r2SCAN meta-GGA run on KTlCa2Br6 in R3, with the lattice vectors of KTlPb2Br6 finished: lowest photon energy hν with α ≥ 10 μm⁻¹ = 4.995 eV, spectral reflectance at 589 nm = 8.387 %, refractive index at a wavelength of 589 nm = 1.815, extinction coefficient at 589 nm = 0.000, refractive index at a wavelength of 193 nm = 1.857, extinction coefficient at 193 nm = 1.155
DFT (PBEsol) run on Ga2SeSTe in Cc finished: lowest photon energy hν with α ≥ 10 μm⁻¹ = 2.310 eV, spectral reflectance at 589 nm = 30.92 %, refractive index at a wavelength of 589 nm = 3.490, extinction coefficient at 589 nm = 0.220, refractive index at a wavelength of 193 nm = 1.810, extinction coefficient at 193 nm = 2.065
r2SCAN meta-GGA run on Cd2BiSbO6 in R-3 finished: lowest photon energy hν with α ≥ 10 μm⁻¹ = 3.101 eV, spectral reflectance at 589 nm = 16.84 %, refractive index at a wavelength of 589 nm = 2.392, extinction coefficient at 589 nm = 0.000, refractive index at a wavelength of 193 nm = 2.052, extinction coefficient at 193 nm = 1.118
DFT (PBEsol) run on rhombohedral double perovskite Ba2BiTaO6, at a pressure of 2 GPa finished: lowest photon energy hν with α ≥ 10 μm⁻¹ = 3.086 eV, spectral reflectance at 589 nm = 19.49 %, refractive index at a wavelength of 589 nm = 2.581, extinction coefficient at 589 nm = 0.000, refractive index at a wavelength of 193 nm = 1.914, extinction coefficient at 193 nm = 1.316
DD-r²SCANH run on K5H4F in R-3m finished: lowest photon energy hν with α ≥ 10 μm⁻¹ = 6.567 eV, spectral reflectance at 589 nm = 3.792 %, refractive index at a wavelength of 589 nm = 1.484, extinction coefficient at 589 nm = 0.000, refractive index at a wavelength of 193 nm = 1.937, extinction coefficient at 193 nm = 0.011
TASK run on trirutile ZnTa2O6 finished: lowest photon energy hν with α ≥ 10 μm⁻¹ = 4.569 eV, spectral reflectance at 589 nm = 13.78 %, refractive index at a wavelength of 589 nm = 2.180, extinction coefficient at 589 nm = 0.000, refractive index at a wavelength of 193 nm = 2.260, extinction coefficient at 193 nm = 1.540
rev-vdW-DF2 run on AlAsSiS in P3m1, +0.5% biaxial strain in the (0001) plane finished: lowest photon energy hν with α ≥ 10 μm⁻¹ = 2.358 eV, spectral reflectance at 589 nm = 32.66 %, refractive index at a wavelength of 589 nm = 3.650, extinction coefficient at 589 nm = 0.249, refractive index at a wavelength of 193 nm = 1.550, extinction coefficient at 193 nm = 2.950
GW (G0W0 from HSE06) run on Ag4C4N4Te3S in Pm, +4.5% biaxial strain in the (001) plane finished: lowest photon energy hν with α ≥ 10 μm⁻¹ = 3.958 eV, spectral reflectance at 589 nm = 11.53 %, refractive index at a wavelength of 589 nm = 2.028, refractive index at a wavelength of 193 nm = 2.220, extinction coefficient at 193 nm = 1.545
HSE06 hybrid DFT run on rock-salt SnTe in Fm-3m finished: lowest photon energy hν with α ≥ 10 μm⁻¹ = 0.855 eV, spectral reflectance at 589 nm = 76.53 %, refractive index at a wavelength of 589 nm = 3.866, extinction coefficient at 589 nm = 6.497, refractive index at a wavelength of 193 nm = 1.467, extinction coefficient at 193 nm = 1.416 [observed: refractive index = 6.5]
r²SCAN+rVV10 run on C5N4 in R3c, +3% isotropic strain within the (11-20) plane finished: lowest photon energy hν with α ≥ 10 μm⁻¹ = 6.404 eV, spectral reflectance at 589 nm = 7.431 %, refractive index at a wavelength of 589 nm = 1.750, extinction coefficient at 589 nm = 0.000, refractive index at a wavelength of 193 nm = 2.647, extinction coefficient at 193 nm = 0.158
r²SCANh run on In3GaAl2As6 in Cm finished: lowest photon energy hν with α ≥ 10 μm⁻¹ = 2.508 eV, spectral reflectance at 589 nm = 31.53 %, refractive index at a wavelength of 589 nm = 3.544, extinction coefficient at 589 nm = 0.238, refractive index at a wavelength of 193 nm = 1.822, extinction coefficient at 193 nm = 2.784
r2SCAN meta-GGA run on CuAlW2O8 in P-3m1 finished: lowest photon energy hν with α ≥ 10 μm⁻¹ = 2.248 eV, spectral reflectance at 589 nm = 19.46 %, refractive index at a wavelength of 589 nm = 2.563, extinction coefficient at 589 nm = 0.183, refractive index at a wavelength of 193 nm = 1.940, extinction coefficient at 193 nm = 0.748
r2SCAN meta-GGA run on LaLu2TaO7 in Cmcm, +0.75% biaxial strain in the (001) plane finished: lowest photon energy hν with α ≥ 10 μm⁻¹ = 4.733 eV, spectral reflectance at 589 nm = 13.53 %, refractive index at a wavelength of 589 nm = 2.164, extinction coefficient at 589 nm = 0.000, refractive index at a wavelength of 193 nm = 2.423, extinction coefficient at 193 nm = 0.926
r2SCAN meta-GGA run on Ruddlesden-Popper Ba2ZrO4 in I4/mmm, +1% uniaxial strain along [001] finished: lowest photon energy hν with α ≥ 10 μm⁻¹ = 4.651 eV, spectral reflectance at 589 nm = 12.72 %, refractive index at a wavelength of 589 nm = 2.109, extinction coefficient at 589 nm = 0.000, refractive index at a wavelength of 193 nm = 2.317, extinction coefficient at 193 nm = 1.036
HSE06 hybrid DFT run on Ba2GeS3 in C2/c, with the lattice vectors of Sr2GeS3 finished: lowest photon energy hν with α ≥ 10 μm⁻¹ = 3.090 eV, spectral reflectance at 589 nm = 21.91 %, refractive index at a wavelength of 589 nm = 2.760, extinction coefficient at 589 nm = 0.000, refractive index at a wavelength of 193 nm = 1.581, extinction coefficient at 193 nm = 1.702
HSE06+D3(BJ) run on Hf3ZrS7Se in P3m1 finished: lowest photon energy hν with α ≥ 10 μm⁻¹ = 2.551 eV, spectral reflectance at 589 nm = 28.55 %, refractive index at a wavelength of 589 nm = 3.295, extinction coefficient at 589 nm = 0.003, refractive index at a wavelength of 193 nm = 2.672, extinction coefficient at 193 nm = 1.648
MN15 run on tetragonal BiOBr, -4.5% isotropic strain within the (001) plane finished: lowest photon energy hν with α ≥ 10 μm⁻¹ = 6.179 eV, spectral reflectance at 589 nm = 15.00 %, refractive index at a wavelength of 589 nm = 2.264, extinction coefficient at 589 nm = 0.000, refractive index at a wavelength of 193 nm = 3.825, extinction coefficient at 193 nm = 0.657 [observed: BiOBr (layered BiOBr, P4/nmm): refractive index = 2.2 (nanostructure, at 1550 nm, in the basal plane, spectral ellipsometry)]
evGW@r²SCAN run on Ba2AgLiTe2F2 in P-4m2, +4.5% shear strain between [001] and [100] finished: lowest photon energy hν with α ≥ 10 μm⁻¹ = 4.303 eV, spectral reflectance at 589 nm = 14.87 %, refractive index at a wavelength of 589 nm = 2.255, extinction coefficient at 589 nm = 0.000, refractive index at a wavelength of 193 nm = 2.346, extinction coefficient at 193 nm = 1.945
rev-vdW-DF2 run on β-PbO in Pbcm finished: lowest photon energy hν with α ≥ 10 μm⁻¹ = 2.578 eV, spectral reflectance at 589 nm = 27.47 %, refractive index at a wavelength of 589 nm = 3.203, extinction coefficient at 589 nm = 0.018, refractive index at a wavelength of 193 nm = 1.721, extinction coefficient at 193 nm = 1.643 [observed: refractive index = 2.61 (massicot, at 589 nm)]
HSE06 hybrid DFT run on KWOsO6 in P312 finished: lowest photon energy hν with α ≥ 10 μm⁻¹ = 3.693 eV, spectral reflectance at 589 nm = 14.13 %, refractive index at a wavelength of 589 nm = 2.205, extinction coefficient at 589 nm = 0.000, refractive index at a wavelength of 193 nm = 2.064, extinction coefficient at 193 nm = 1.112
HSE06 hybrid DFT run on InSeO3F in P-1 finished: lowest photon energy hν with α ≥ 10 μm⁻¹ = 5.806 eV, spectral reflectance at 589 nm = 8.876 %, refractive index at a wavelength of 589 nm = 1.849, extinction coefficient at 589 nm = 0.000, refractive index at a wavelength of 193 nm = 2.422, extinction coefficient at 193 nm = 0.506
HSE06 hybrid DFT run on Pb2ZnSn3S6 in C2/m finished: lowest photon energy hν with α ≥ 10 μm⁻¹ = 1.488 eV, spectral reflectance at 589 nm = 46.81 %, refractive index at a wavelength of 589 nm = 4.878, extinction coefficient at 589 nm = 1.461, refractive index at a wavelength of 193 nm = 1.075, extinction coefficient at 193 nm = 2.163
DFT-LDA run on beta-GaSe in P63/mmc, -0.5% uniaxial strain along [0001] finished: lowest photon energy hν with α ≥ 10 μm⁻¹ = 2.641 eV, spectral reflectance at 589 nm = 29.28 %, refractive index at a wavelength of 589 nm = 3.353, extinction coefficient at 589 nm = 0.134, refractive index at a wavelength of 193 nm = 2.163, extinction coefficient at 193 nm = 2.294 [observed: unstrained GaSe (phase not stated): refractive index = 2.6 (mid-infrared)]
rev-vdW-DF2 run on SeO2 in P42/mbc, -3.6% uniaxial strain along [100] finished: lowest photon energy hν with α ≥ 10 μm⁻¹ = 3.741 eV, spectral reflectance at 589 nm = 16.43 %, refractive index at a wavelength of 589 nm = 2.363, extinction coefficient at 589 nm = 0.000, refractive index at a wavelength of 193 nm = 1.521, extinction coefficient at 193 nm = 1.422 [observed: unstrained SeO2 (P42/mbc): refractive index = 1.76 (at 589 nm)]
HSE06 hybrid DFT run on PbZrS3 in Pm-3m finished: lowest photon energy hν with α ≥ 10 μm⁻¹ = 2.209 eV, spectral reflectance at 589 nm = 39.78 %, refractive index at a wavelength of 589 nm = 4.414, extinction coefficient at 589 nm = 0.095, refractive index at a wavelength of 193 nm = 1.375, extinction coefficient at 193 nm = 1.721
HSE06 hybrid DFT run on BiTaS4 in Pnna finished: lowest photon energy hν with α ≥ 10 μm⁻¹ = 1.451 eV, spectral reflectance at 589 nm = 51.02 %, refractive index at a wavelength of 589 nm = 4.747, extinction coefficient at 589 nm = 2.396, refractive index at a wavelength of 193 nm = 1.634, extinction coefficient at 193 nm = 1.775
LAK run on CsTaAs2O8 in C2/m finished: lowest photon energy hν with α ≥ 10 μm⁻¹ = 4.809 eV, spectral reflectance at 589 nm = 8.177 %, refractive index at a wavelength of 589 nm = 1.801, extinction coefficient at 589 nm = 0.000, refractive index at a wavelength of 193 nm = 1.831, extinction coefficient at 193 nm = 0.851
r2SCAN meta-GGA run on SnPbMg2Se2Te2 in P3m1, -3% biaxial strain in the (0001) plane, other dimensions held finished: lowest photon energy hν with α ≥ 10 μm⁻¹ = 2.345 eV, spectral reflectance at 589 nm = 33.19 %, refractive index at a wavelength of 589 nm = 3.715, extinction coefficient at 589 nm = 0.103, refractive index at a wavelength of 193 nm = 1.694, extinction coefficient at 193 nm = 1.638
DFT (PBEsol) run on MgGaSiN3 in Cc finished: lowest photon energy hν with α ≥ 10 μm⁻¹ = 4.844 eV, spectral reflectance at 589 nm = 15.45 %, refractive index at a wavelength of 589 nm = 2.295, extinction coefficient at 589 nm = 0.000, refractive index at a wavelength of 193 nm = 2.785, extinction coefficient at 193 nm = 1.270
TASK run on Pb2SnZnTe4 in Pm finished: lowest photon energy hν with α ≥ 10 μm⁻¹ = 2.512 eV, spectral reflectance at 589 nm = 30.86 %, refractive index at a wavelength of 589 nm = 3.495, extinction coefficient at 589 nm = 0.117, refractive index at a wavelength of 193 nm = 1.216, extinction coefficient at 193 nm = 1.777
r2SCAN meta-GGA run on V2MoO8 in Cmm2 finished: lowest photon energy hν with α ≥ 10 μm⁻¹ = 2.619 eV, extinction coefficient at 589 nm = 0.131, refractive index at a wavelength of 193 nm = 1.750
QSGW run on LaF3 in P63/mmc finished: lowest photon energy hν with α ≥ 10 μm⁻¹ = 13.11 eV, spectral reflectance at 589 nm = 4.394 %, refractive index at a wavelength of 589 nm = 1.530, extinction coefficient at 589 nm = 0.000, refractive index at a wavelength of 193 nm = 1.581, extinction coefficient at 193 nm = 0.000 [observed: LaF3 (P-3c1): refractive index = 1.6 (approximate)]